Simulation summary

Crystal  Space group  Case  experiment  Theory  Result
ScAuO3  No. 65  Pb_Au center (site 2 of 2), 1 in every 6 substituted  -  r2SCAN  a 8.116 Å; lattice parameter b 10.24 Å; unit cell dimension c 3.168 Å; average of the 4 shortest interatomic distances from the doping site 2.074 Å; volume change per atom 2.389 %
hexagonal Hg2NBr  -  -  a = 6.65, c = 11.26 Å (diffraction)  r2SCAN  a 6.671 Å; unit cell dimension c 11.30 Å